Calculated properties

We ran DFT (LDA) on tetragonal Fe$_{2}$ZrSn$_{2}$ (space group I4/mmm) and found that its density of states within about 0.2 eV of the Fermi level is 0.710 states/eV per atom, its spin polarisation near the Fermi level is -46.58 % and its largest spin moment on one atom is 2.618 μB.

We ran DFT-HSE06 on tetragonal MnRu$_{4}$Si$_{3}$ (space group I4/mmm) and found that its calculated band gap is 0.00 eV.

We ran DFT-r2SCAN on MgCd4Zn3S8 (space group P3m1) (-1.6% uniaxial strain along [0001]) and found that its volume is 22.7 Å³ per atom.

We ran r2SCAN+SOC on CdHgSe2 (space group Fd-3m) (remark: doubtful: it includes the strain energy of another functional's geometry) and found that its formation energy is -0.37 eV per atom.

When hexagonal InGeP (space group P6$_{3}$mc) is calculated with optPBE-vdW, the density of states within about 0.2 eV of the Fermi level is 0.415 states/eV per atom.

We ran DFT-HSE06 on rhombohedral CdZn$_{3}$S$_{2}$Te$_{2}$ (space group R3m) and found that its calculated smallest direct gap is 0.722 eV.

When monoclinic Na$_{2}$AlNiO$_{4}$ (space group P2/m) (at a pressure of 4 GPa) is calculated with DFT-HSE06 (remark: not the ground state), the net magnetic moment is 0.00 μB per atom.

We ran DFT-PBEsol on rhombohedral Pb$_{4}$SO$_{7}$ (space group R3) and found that its lattice constant a is 7.877 Å, its lattice constant c is 9.239 Å, its density is 9.762 g/cm³ and its mean distance to the nearest neighbour is 2.220 Å.

We ran DFT-HSE06 on monoclinic Mo$_{6}$MnFeAl$_{4}$C$_{4}$ (space group Cm) ([010] axis strained uniaxially by +2.4%) and found that its calculated band gap is 0.00 eV.

We ran TPSS on monoclinic SnSi$_{5}$ (space group P2/c) and found that its hole mass (harmonic mean over directions) is 0.190 m_e.

We ran DFT-PBEsol on monoclinic BiSb$_{3}$Te$_{6}$ (space group C2) and found that its density is 7.171 g/cm³ and its mean distance to the nearest neighbour is 3.087 Å.

We ran MACE-MPA-0 (machine-learned potential) on cubic perovskite SrNbO$_{3}$ and found that its volume is 13.6 Å³ per atom. As measured, SrNbO3 (Pnma) has a volume of 13.07 Å³/atom (diffraction).

When orthorhombic MgSiN$_{2}$ ([001] axis strained uniaxially by +1.6%) is calculated with mBJ, the hole mass (harmonic mean over directions) is 1.711 m_e.

We ran DFT-HSE06 on orthorhombic ScAl$_{2}$N$_{3}$ (space group Amm2) and found that its calculated band gap is 3.33 eV.

We ran mBEEF on rock-salt BaS (under biaxial strain of +1.6% in the (111) plane) and found that its energy relative to the unstrained cell is 3.543 meV/atom and its mean in-plane stress, positive in tension is 1.149 GPa.

When tetragonal Rb$_{3}$RhO$_{4}$ (space group I4/mmm) is calculated with PBEsol+DMFT, the largest instantaneous moment of a d shell is 1.442 μB.